Benchmark for In(NH3)3Cl3 (P-1)

Volume
- measured: 12.14 Å³/atom (293 K, diffraction)
- calculated, r2SCAN+rVV10: 11.59 Å³/atom